Simulation summary

crystal; space group; case; observed; theory; remark; result
AlLaLuO6Sc; R3; -; -; r²SCAN; -; "density 6.283 g/cm³; mean distance to the nearest neighbour 2.030 Å; lattice constant a 5.506 Å; lattice constant c 14.55 Å; mean distance from the La site to its 6 nearest neighbours 2.564 Å"
GaSbY4; R-3m; -; -; PBEsol; -; "density 5.291 g/cm³; mean distance to the nearest neighbour 2.961 Å; lattice constant a 4.982 Å; lattice constant c 23.97 Å; mean distance from the Y site to its first shell of neighbours 3.206 Å"
PdNi2GeSi2; P4mm; at 4 GPa; -; PBEsol; -; "density 7.841 g/cm³; mean distance to the nearest neighbour 2.325 Å; mean distance from the Pd site to its 10 nearest neighbours 2.608 Å"
SSeTe2Ti2; P3m1; -; -; PBE+D3(BJ); -; "density 5.709 g/cm³; mean distance to the nearest neighbour 2.584 Å; lattice constant a 3.549 Å; lattice constant c 24.64 Å"
La3N3O4Si2; I-4m2; -; -; r²SCAN; -; "density 6.737 g/cm³; mean distance to the nearest neighbour 2.098 Å; lattice constant a 3.661 Å; lattice constant c 21.29 Å; mean distance from the Si site to its 5 nearest neighbours 1.833 Å"
Cu2IrNi; P4mm; -; -; PBEsol; -; "density 13.16 g/cm³; mean distance to the nearest neighbour 2.507 Å; lattice constant a 2.611 Å; lattice constant c 6.996 Å; mean distance from the Ir site to its 12 nearest neighbours 2.595 Å"
MgRuZnZr; F-43m; -; -; PBEsol; -; "density 7.136 g/cm³; mean distance to the nearest neighbour 2.772 Å; lattice constant a 6.403 Å; mean distance from the Zn site to its 8 nearest neighbours 2.772 Å"
W; Im-3m; -; density = 19.3 g/cm³ (bcc, wire), a = 3.165 Å (diffraction); PBEsol; -; "density 19.44 g/cm³; mean distance to the nearest neighbour 2.732 Å; lattice constant a 3.155 Å; mean distance from the W site to its 8 nearest neighbours 2.732 Å"
BaNbS3; P6_3/mmc; -; -; PBEsol; -; "density 4.848 g/cm³; mean distance to the nearest neighbour 2.656 Å; lattice constant a 6.766 Å; lattice constant c 5.640 Å; mean distance from the Nb site to its 6 nearest neighbours 2.475 Å"
CuIr2Ni; I4/mmm; -; -; PBE; -; "density 16.09 g/cm³; mean distance to the nearest neighbour 2.626 Å; lattice constant a 3.795 Å; lattice constant c 7.259 Å; mean distance from the Ir site to its 12 nearest neighbours 2.645 Å"
NbSe2Te2Y; P-6m2; -; -; r²SCAN+D3(BJ); -; "density 6.017 g/cm³; mean distance to the nearest neighbour 2.818 Å; lattice constant a 3.909 Å; lattice constant c 12.41 Å; mean distance from the Y site to its 6 nearest neighbours 2.797 Å"
Ga5PtW2; P4/mmm; -; -; PBEsol; -; "density 12.50 g/cm³; mean distance to the nearest neighbour 2.680 Å; lattice constant a 3.791 Å; lattice constant c 8.423 Å; mean distance from the Ga site to its 12 nearest neighbours 2.789 Å"
tetrairon nitride; Pm-3m; -; density = 7212 kg/m³ (E2_1 cubic), a = 3.795 Å (antiperovskite, bulk); PBEsol; -; "density 7.782 g/cm³; mean distance to the nearest neighbour 2.003 Å; lattice constant a 3.700 Å; mean distance from the Fe site to its first shell of neighbours 2.361 Å"
AlGaO3; Imma; -; -; PBEsol; -; "density 5.243 g/cm³; mean distance to the nearest neighbour 1.847 Å; lattice constant a 5.177 Å; lattice constant b 7.456 Å; lattice constant c 4.749 Å; mean distance from the Ga site to its 12 nearest neighbours 2.532 Å"
InSbTe3; Cm; -; -; PBE+D3(BJ); -; "density 6.668 g/cm³; mean distance to the nearest neighbour 2.974 Å"
TlCl; Pm-3m; -; density = 7 g/cm³ (CsCl type (B2)), a = 3.834 Å (CsCl type, 298 K); PBEsol; -; "density 7.484 g/cm³; mean distance to the nearest neighbour 3.257 Å; lattice constant a 3.761 Å; mean distance from the Cl site to its 8 nearest neighbours 3.257 Å"
Co6Fe; Cmcm; -; -; PBEsol; -; "density 8.902 g/cm³; mean distance to the nearest neighbour 2.274 Å; lattice constant a 6.966 Å; lattice constant b 5.648 Å; lattice constant c 7.765 Å; mean distance from the Fe site to its 10 nearest neighbours 2.345 Å"
AgLuP2Zn; P3m1; -; -; PBEsol; -; "density 7.523 g/cm³; mean distance to the nearest neighbour 2.525 Å; lattice constant a 4.002 Å; lattice constant c 6.527 Å; mean distance from the Lu site to its 12 nearest neighbours 3.063 Å"
rock-salt ScN; Fm-3m; +2.4% uniaxial strain along [110]; unstrained ScN (cubic, Fm-3m): density = 4.21 g/cm³ (theoretical (fully dense) density); PBEsol; -; "density 4.335 g/cm³; mean distance to the nearest neighbour 2.221 Å; shortest distance from N to its first shell of neighbours 2.221 Å; longest distance from N to its first shell of neighbours 2.256 Å; mean transverse strain -0.438 %"
cubic titanium trialuminide; -; -; "a = 4.001 Å (metastable L1_2, AuCu3 type, made by mechanical alloying); TiAl3 (I4/mmm): density = 3.36 g/cm³"; PBEsol; -; "density 3.471 g/cm³; mean distance to the nearest neighbour 2.793 Å; lattice constant a 3.950 Å; mean distance from the Al site to its 12 nearest neighbours 2.793 Å"
Bi2MgSi; P3m1; -; -; PBEsol; -; "density 5.880 g/cm³; mean distance to the nearest neighbour 2.697 Å; lattice constant a 4.499 Å; lattice constant c 7.576 Å; mean distance from the Mg site to its 4 nearest neighbours 2.816 Å"
MoRhAl; Pmmm; -; -; PBEsol; -; "density 7.389 g/cm³; mean distance to the nearest neighbour 2.526 Å; lattice constant a 2.750 Å; lattice constant b 4.108 Å; lattice constant c 4.492 Å; mean distance from the Mo site to its 10 nearest neighbours 2.821 Å"
CaHf2O6Pb; P4mm; -; -; PBEsol; -; "density 8.425 g/cm³; mean distance to the nearest neighbour 2.112 Å; lattice constant a 4.064 Å; lattice constant c 8.358 Å; shortest distance from Pb to another atom 2.576 Å"
NiB; P63/mmc; -; NiB (CrB type, Cmcm): density = 7.13 g/cm³; PBEsol; -; "density 6.924 g/cm³; mean distance to the nearest neighbour 1.919 Å; lattice constant a 3.341 Å; lattice constant c 3.449 Å; mean distance from the Ni site to its 6 nearest neighbours 2.113 Å"
AlNi6Si; P4/mmm; -; -; PBE; -; "density 7.644 g/cm³; mean distance to the nearest neighbour 2.474 Å; lattice constant a 3.540 Å; lattice constant c 7.060 Å; mean distance from the Si site to its 12 nearest neighbours 2.477 Å"
CeO6Pb2Ta; R3; -; -; PBE; doubtful; "density 8.413 g/cm³; mean distance from the Ce site to its 6 nearest neighbours 2.394 Å"
As3B2In; P-6m2; -; -; PBE+D3(BJ); -; "density 5.464 g/cm³; mean distance to the nearest neighbour 2.172 Å; lattice constant a 3.411 Å; lattice constant c 21.79 Å; mean distance from the In site to its first shell of neighbours 2.286 Å"
Cu2Co3Ni3; P-4m2; -; -; PBEsol; -; "density 9.372 g/cm³; mean distance to the nearest neighbour 2.460 Å; lattice constant a 3.490 Å; lattice constant c 6.984 Å; mean distance from the Cu site to its 12 nearest neighbours 2.468 Å"
SSiSn; P4/nmm; -; -; PBEsol; -; "density 4.966 g/cm³; mean distance to the nearest neighbour 2.630 Å; lattice constant a 3.510 Å; lattice constant c 9.709 Å; mean distance from the Sn site to its 9 nearest neighbours 2.962 Å"
OPb2Zr; Cmmm; -; -; PBEsol; -; "density 8.970 g/cm³; mean distance to the nearest neighbour 2.600 Å; lattice constant a 5.920 Å; lattice constant b 6.072 Å; lattice constant c 10.75 Å; mean distance from the Pb site to its 7 nearest neighbours 3.064 Å"
Mg3Ru2; P4132; -0.5% biaxial strain in the (001) plane; -; PBE; -; "density 5.467 g/cm³; mean distance to the nearest neighbour 2.703 Å; shortest distance from Ru to its first shell of neighbours 2.543 Å; longest distance from Ru to its first shell of neighbours 2.976 Å; strain normal to the (001) plane 0.517 %"
ScZrMnCo; P4mm; -; -; PBEsol; -; "density 6.792 g/cm³; mean distance to the nearest neighbour 2.693 Å; lattice constant a 3.131 Å; lattice constant c 6.235 Å; mean distance from the Zr site to its 8 nearest neighbours 2.684 Å"